Calculated properties

Task: estimate the evGW0@r²SCAN result for C11H15AgCl2N2O2 (P1).
Answer: calculated energy band gap 3.06 eV

Q: What does r²SCANh give for MgB4 (Pnma) (+3.6% biaxial strain in the (001) plane)?
A: The calculated energy band gap is 0.63 eV.

Q: What does PBEsol give for BeHgZn2Te2Se2 (P1)?
A: The calculated energy band gap is 0.99 eV.

Task: estimate the HSE06 result for Pt5Cu7 (Cmmm).
Answer: calculated energy band gap 0.00 eV

Task: estimate the HSE06 result for Y5N3O3 (Pmm2).
Answer: calculated energy band gap 3.28 eV

Task: estimate the OFR2 result for NbV3Mo2Si2 (Pmm2) (under uniaxial strain of +1.5% in the [010] direction).
Answer: calculated energy band gap 0.00 eV

Task: estimate the DD-PBE0 result for SrAg2SeTe (P3m1).
Answer: calculated energy band gap 1.12 eV

Experiment gives Ba2ZrTiO6 (alloy, Pm-3m) a band gap of 3.3 eV (diffuse reflectance).
Q: What does PBEsol give for Ba2ZrTiO6 (P4/mmm) (remark: doubtful)?
A: The calculated energy band gap is 1.83 eV.

Task: estimate the HSEsol result for YBO3 (R-3c).
Answer: calculated energy band gap 6.91 eV

Experimentally, H4MnAs3NS6 (R3) has a band gap of 2.08 eV (optical absorption edge).
Task: estimate the PBEsol result for H4MnAs3NS6 (R3).
Answer: calculated energy band gap 0.84 eV

Task: estimate the DD-PBE0 result for Sr2ScNbO6 (Fm-3m).
Answer: calculated energy band gap 4.63 eV

In the lab, Ni2MnGa (phase not stated) shows a band gap of 0 eV (metallic, no gap).
Q: What does TPSS give for Ni2MnGa (I4/mmm)?
A: The calculated energy band gap is 0.00 eV.